Computed values

La₄Al₂O₉ (space group P2₁/c), Zr_La, 4e site (0.47, 0.58, 0.19) | r2SCAN with HSE06 band edges | luminescence band width at 300 K for capture of a hole by the defect with charge 0: 0.71 eV
CaV₂O₆ (space group C2/m), N_O, Wyckoff 4i, x = 0.25, y = 0, z = 0.4, growth conditions giving the defect its lowest formation energy | r2SCAN with HSE06 band edges (remark: further charges may be stable) | defect formation energy of the +3 charge state for EF at the valence band edge: 0.24 eV | defect formation energy of the +2 charge state for EF at the valence band edge: 1.40 eV | defect formation energy of the +1 charge state for EF at the valence band edge: 2.77 eV | defect formation energy of the 0 charge state for EF at the valence band edge: 4.03 eV | defect formation energy of the -1 charge state for EF at the valence band edge: 6.32 eV
BaCu₂SnS₄ (101̄0) surface (space group P3₁21), S-terminated, with CuS beneath, from the bulk band edges | DFT (r2SCAN) | conduction band minimum below the vacuum level: 3.83 eV [experiment: BaCu2SnS4 (P3121): electron affinity = 3.28 eV (film, UPS and inverse photoemission)]
BaGeTeO₆ (space group P6̄c2), V_Te | DD-RSH-CAM | (2−/4−) transition level above the valence band: 5.95 eV | (2−/4−) transition level below the conduction band: 1.02 eV
low-temperature La₂WO₆, F_O, Wyckoff 4a (0.03, 0.94, 0.07), at the chemical potential limit that most favors the defect | r2SCAN with HSE06 band edges (remark: further charges may be stable) | defect formation energy at mid-gap: -0.97 eV
Sc₄SeS₂ (space group R3̄m), Al in dilute solid solution | DFT (r2SCAN) (remark: it replaces Se; with a chemical potential of -3.82 eV for the replaced atom) | ΔH_sol (elemental solute reference): -0.02 eV
MnGe₂Br₆ (space group C2/m) | r2SCAN+U+rVV10 | single-layer total magnetization: 5 μB per formula unit | single-layer thickness (outermost atoms, center to center): 3.29 angstrom | layer strain upon isolation from the bulk: 0.0 % | interlayer distance in the bulk crystal: 6.30 angstrom | shortest interlayer contact: 3.83 angstrom
C (space group Fd-3m), Si on C's site next to interstitial H | DFT (r2SCAN) | pair binding energy (isolated defects minus complex) for (Si_C–Hᵢ)¹⁺ from Si_C⁰ + Hᵢ¹⁺: 0.24 eV | pair binding energy (isolated defects minus complex) for (Si_C–Hᵢ)¹⁻ from Si_C⁰ + Hᵢ¹⁻: -0.12 eV